* CoSb₂O₆ (cobalt(II) antimonate) (P3̄1m), (101̄1) surface plane, 9.4-Å-thick slab: HSE06 (remark: not the ground state) calculated band gap 2.63 eV; vs experimental value: bulk CoSb2O6 (P42/mnm): optical gap 1.82 eV (powder, UV-visible spectroscopy)
* RbLuO₂ (P6₃/mmc), (112̄0) surface plane, 8.5-Å-thick slab: r²SCAN calculated band gap 2.11 eV
* Al₂WO₆ (P3̄1m), (112̄0) surface plane, 9.5-Å-thick slab: sX-LDA calculated band gap 3.72 eV
* NbNiGe (Pnma): r²SCAN calculated band gap 0.00 eV
* In₃As₂Sb (Cmc2₁), (110) surface plane, 8.6-Å-thick slab: HSE06 calculated band gap 1.60 eV
* Ti₆AuAs₂ (P6̄2m), (101̄0) surface plane, 18.2-Å-thick slab: HISS calculated band gap 0.00 eV
* Ir4Co3Ru2 (Imm2): vdW-DF2 calculated band gap 0.00 eV
* RuPdGa2 (P4/mmm), (110) surface, 8.6 Å film: HSE06 calculated band gap 0.00 eV